DFT results

ordered W0.5Mo0.5S2 (P-6m2, no. 187), uniaxial strain ∥ [1-100]: -2% by PBE+D3(BJ) → ε(0) 12.2
B3 aluminum phosphide, uniaxial strain ∥ [001]: -1.5% by DFT (PBE) → ε(0) 10.4 [observed: unstrained AlP (F-43m): static permittivity 9.8 (compilation)]
ordered KBeAs0.5P0.5 (P-6m2, no. 187) by DFT (PBEsol) (remark: doubtful) → ε(0) 9.8
NiAs-type magnesium sulfide (P63/mmc, no. 194) by AM05 → ε(0) 13.6 [observed: MgS (rock salt, Fm-3m): static permittivity 11]
zinc-blende beryllium sulfide (F-43m, no. 216), uniaxial strain ∥ [001]: -3% by r2SCAN meta-GGA → ε(0) 7.0
GaAl3N4 (P3m1) by DFT (PBE) → ε(0) 9.2
aluminum nitride (F-43m, no. 216), uniaxial strain ∥ [111]: +1.5% by DFT (PBE) → ε(0) 8.6 [observed: AlN (F-43m): static permittivity 8.07 (film, from the ellipsometric dielectric function)]
Ag3VO4 (C2/c), -2.25% biaxial strain in the (001) plane, other dimensions held by r2SCAN meta-GGA → ε(0) 10.5 [observed: unstrained Ag3VO4 (C2/c): static permittivity 13 (polycrystal, 92% dense, 298 K, AC impedance spectroscopy)]
Mg2ZnO3 (P-3m1, no. 164), uniaxial strain ∥ [0001]: -0.5% by r2SCAN meta-GGA → ε(0) 13.3
Li2GeMoO6 (R-3, no. 148) by DFT (PBEsol) → ε(0) 44.9
LaAuO2 (R-3m), at 10 GPa by r2SCAN meta-GGA → ε(0) 11.3
gallium nitride by DFT (PBE) → ε(0) 10.9 [observed: static permittivity 8.9 (300 K)]
ordered Sc0.5In0.5N (R-3m, no. 166) by DFT (PBE) → ε(0) 49.9
delafossite copper scandium oxide (R-3m, no. 166) by DFT (PBEsol) → ε(0) 13.5
MgZnO2 (P3m1), at 16 GPa by DFT (PBEsol) → ε(0) 8.5
Sr2CP2Cl2 (C2/m, no. 12) by DFT (PBE) → ε(0) 10.9